| Formula | Space group | System | Theory | Remark | Result | measured |
|---|---|---|---|---|---|---|
| Ba$_{10}$InAl$_{10}$Sn | No. 25 | - | MACE-MPA-0 (machine-learned potential) | without LO-TO splitting | ω$_{max}$(Γ) 267 cm^-1 | - |
| Ba2ZrGeO6 | Amm2 | - | r2SCAN+rVV10 | - | polycrystalline transverse sound velocity 3.589 km/s; Debye characteristic temperature from elastic data 494.9 K | - |
| SrZrO3 | Pnma | +1.5% uniaxial strain along [010] | DFT (PBEsol) | - | m$_{e}$* 0.64 m_0 | - |
| SrAgAs | P63/mmc | - | DFT (PBEsol) | - | volume per atom 24.1 Å³ per atom | volume = 24.55 Å³/atom (diffraction) |
| ordered Sn$_{0.5}$Si$_{0.5}$O$_{2}$ | No. 3 | +1.5% [100] uniaxial strain | r2SCAN meta-GGA | - | harmonic average of the effective mass of holes over crystal directions 5.655 m_0 | - |
| Mg$_{3}$GaN | No. 221 | - | RPBE+SOC | - | density of states N(E) averaged over approximately E$_{F}$ ± 0.2 eV 0.300 states/eV per atom | - |
| Mg$_{3}$Cd$_{3}$S$_{4}$Se$_{2}$ | No. 8 | +2.25% [010]/[001] shear strain | DFT (PBEsol) | - | harmonic average of the effective mass of holes over crystal directions 0.478 m_0; strain energy 1.193 meV per atom; shear stress τ 0.867 GPa | - |
| 4H-germanium | - | biaxially strained by -4.5% in the (0001) plane, cell otherwise fixed | PET-OMAD-S (machine-learned potential) | - | strain energy 52.11 meV per atom; avg. in-plane stress (+ = tension) -8.992 GPa | - |